Computed values

Formula	Symmetry	Functional	Tr(κ_L)/3 at 300 K [W/(m K)]	Isotopically pure lattice thermal conductivity κ_pure at 300 K, averaged over x, y and z [W/(m K)]	measured
zinc-blende ZnS	F-43m	PET-OMAD-S (machine-learned potential)	43.66	51.11	thermal conductivity = 27 W/(m K) (300 K)